Computed values

Calculations on Hf3SnO8 in Fmm2 with SevenNet-0 (machine-learned potential) yield a formation energy from the elements of -3.05 eV per atom.

With PBE+D3, we obtain for cesium lead chloride (CsPbCl3) in I4/mcm an average volume per atom of 36.8 Å³ per atom. In the lab, CsPbCl3 (Pm-3m) shows a volume of 35.22 Å³/atom (diffraction).

With MACE-MPA-0 (machine-learned potential), we obtain for Pt2PdNiSi4 in Pm a lowest zone-center optical phonon frequency (negative if imaginary) of 56.84 cm⁻¹.

With PBEsol+SOC, we obtain for ScP2S4I in P4/mmm (under 1.5 GPa pressure) a density of electronic states g(E) within roughly 0.2 eV on either side of the Fermi level of 0.286 states/eV per atom.

Calculations on WMoS2Se2 in R3m (under 3 GPa pressure) with PBE+D3(BJ) yield an average volume per atom of 17.6 Å³ per atom.

Calculations on AgFeZr2F11 in C2/m with DFT (r2SCAN) yield a magnetization M of 0.27 Bohr magnetons per atom.

With PBE+D2, we obtain for SiGe5N8 in Pm (+1.5% uniaxial strain along [001]) a calculated Eg of 2.49 eV.

With DFT (PBE), we obtain for RhRu2Al3 in P-3m1 a density of electronic states g(E) within roughly 0.2 eV on either side of the Fermi level of 0.526 states/eV per atom, an orientationally averaged unscreened plasma frequency of 5.601 eV, an ab-plane unscreened plasma frequency of 5.697 eV, an unscreened plasma frequency along c of 5.402 eV, a ⟨ρλ⟩ (orientational average) of 10.33 10⁻¹⁶ Ω m² and a basal-plane resistivity scaling figure of merit (ρ0λ) of 10.49 10⁻¹⁶ Ω m².

Calculations on MgAg2In in Fm-3m with DFT (PBEsol) yield an average volume per atom of 18.3 Å³ per atom.

Calculations on Bi2InSbSe6 in R3m with PBE+D3(BJ) yield a calculated Eg^dir of 0.318 eV.

Calculations on low quartz (silica) with revPBE (remark: without LO-TO splitting) yield an ω_max(Γ) of 1103 cm⁻¹. Measurements on SiO2 (P3221) find a highest zone-centre phonon of 1157 cm⁻¹ (1.5 K, infrared reflectivity fit).

Calculations on CoNi2Fe3 in P3m1 with DFT (PBEsol) yield a formation energy from the elements of 0.02 eV per atom.

With DFT-LDA, we obtain for Mn3Co in Cmmm a density of 9.122 g/cc, an average nearest-neighbor distance of 2.355 Å, a length of lattice vector a of 2.660 Å, a unit cell dimension b of 3.904 Å, a length of lattice vector c of 7.844 Å and an avg. NN distance at the Mn site (8 neighbors) of 2.363 Å.

Calculations on W2Mo2SeS7 in Cm (+3% biaxial strain in (100), no Poisson relaxation) with PBE+D3(BJ) yield an average nearest-neighbor distance of 2.435 Å, a minimum distance from W to its nearest neighbors of 2.419 Å and a longest W–neighbour distance in the first coordination sphere of 2.550 Å.

Calculations on Hf2ZrNbN4 in P2/m with DFT (r2SCAN) yield a calculated Eg of 0.00 eV.

With SevenNet-0+D3(BJ) (machine-learned potential), we obtain for ordered In0.25Ga0.75As in Cc an average volume per atom of 24.2 Å³ per atom.

Calculations on L12 Fe3Ni (+1% uniaxial deformation along [001], cell otherwise fixed) with DFT (PBEsol) yield a calculated Eg of 0.00 eV.

Calculations on Cs2ZrF4Br2 in P4/mmm with DFT (PBE) yield a formation energy from the elements of -2.50 eV per atom.

Calculations on Pb2TiSnO6 in P4/mmm with HSEsol yield a calculated Eg of 3.03 eV.

With vdW-DF, we obtain for Fe2CoNiB4 in Pm a magnetization M of 0.17 Bohr magnetons per atom.

Calculations on NaTlSb2Se4 in C2/m (+2% uniaxial strain along [001]) with DFT (PBE) yield an average volume per atom of 28.6 Å³ per atom.

Calculations on B2 AlCo in Pm-3m with PET-OMat-S (machine-learned potential) yield a compression modulus of 176 GPa. In experiments on it, the bulk modulus is 162 GPa (CsCl type).

Calculations on Al3P2As in P3m1 (uniaxial [0001] strain of -2.4%) with GW (G0W0@LDA) yield a calculated Eg of 1.93 eV.

With SevenNet-l3i5 (machine-learned potential), we obtain for gallium-I (+1.2% (100) biaxial strain) (remark: without LO-TO splitting) an ω_max(Γ) of 177 cm⁻¹. In the lab, unstrained Ga (Cmce) shows a highest zone-centre phonon of 246 cm⁻¹ (Raman scattering).